Simulation summary

When stishovite (SiO2) in P4_2/mnm, tetragonal is calculated with PBE0@PBE, the calculated Eg is 8.44 eV. In experiments on SiO2 (P42/mnm), the optical gap is 8.75 eV (single crystal, 290 K, optical absorption threshold). We ran GGA-PBEsol on TiSiC2 in P3m1, trigonal and found that its average volume per atom is 11.6 Å^3/atom. When InGaPBi in Pmm2, orthorhombic is calculated with revTPSS (remark: doubtful: it includes the strain energy of another functional's geometry), the E_form is 0.04 eV per atom. When 1T-TaSe2 is calculated with rev-vdW-DF2, the D_calc is 8.596 g/cm³, the mean nearest-neighbour (NN) spacing is 2.606 Å, the lattice parameter a is 3.470 Å, the lattice parameter c is 6.278 Å and the mean Ta-site bond distance (CN = 6) is 2.606 Å. When TaSe2 (P-3m1) is measured, the density is 8.569 g/cm³ (1T) and a = 3.477, c = 6.272 Å (1T). We ran GGA-PBEsol on CsRbCa2I6 in P4/mmm (on the lattice of CsRbPb2I6) and found that its arithmetic mean of the Voigt and Reuss shear moduli is 6.62 GPa, its Young's modulus (Voigt–Reuss–Hill average) is 16.61 GPa, its c11 is 25.57 GPa, its c12 is 4.15 GPa and its c13 is 4.10 GPa. When WCrAs2Cl2 in P-6m2, hexagonal is calculated with r²SCAN, the DOS near EF (about ±0.2 eV) is 0.571 states/eV per atom, the near-EF spin polarization is -12.40 % and the largest on-site spin moment is 1.611 μ_B. We ran GFN1-xTB (tight binding) on Co2PtNiSi4 in Pm, monoclinic (-1.5% biaxial strain in the (001) plane, other dimensions held) (remark: doubtful: it relaxed to a cell whose proportions differ from the given one's by over 8%) and found that its strain-induced change in total energy is 5.476 meV atom⁻¹ and its average in-plane stress (σxx + σyy)/2 (tensile > 0) is -5.032 GPa. When Si2GeSn in R3m, rhombohedral is calculated with PET-MAD-S 1.6 (machine-learned potential) (remark: without LO-TO splitting), the highest phonon wavenumber at q = 0 (without LO–TO splitting) is 389 cm-1. We ran GGA-PBE on Be2NiAgAl2 in Pm (at 12 GPa) and found that its D_calc is 5.436 g/cm³, its mean nearest-neighbour (NN) spacing is 2.220 Å and its mean Ag-site bond distance (CN = 9) is 2.590 Å. We ran PET-OMAD-S+D3(BJ) (machine-learned potential) on GaAlP2 in P3m1, trigonal and found that its average volume per atom is 19.8 Å^3/atom. We ran SevenNet-0 (machine-learned potential) on A15 V3Pb (-1.6% uniaxial strain along [111]) and found that its average volume per atom is 15.8 Å^3/atom. In experiments on unstrained V3Pb (Pm-3n), the volume is 15.04 Å³/atom (diffraction). When Al3Ta2N3O4 in I-4m2, tetragonal is calculated with GGA-PBEsol, the calculated Eg is 0.00 eV. We ran GGA-PBEsol on TiWO5 in Pm, monoclinic (on the lattice of SnWO5) and found that its mean nearest-neighbour (NN) spacing is 1.859 Å and its mean Ti-site bond distance (CN = 5) is 1.998 Å. When Lu2TaNbO8 in Immm, orthorhombic (-1.2% uniaxial strain along [001]) is calculated with r²SCAN, the electron effective mass m* is 1.04 mₑ. When GeSiC2 in P-4m2, tetragonal is calculated with GGA-PBE, the static dielectric constant κ is 10.8. We ran GGA-PBE on AuAg in Pm-3m, cubic (remark: doubtful) and found that its mean magnitude of the group velocity on the Fermi surface is 11.33 10⁵ m/s.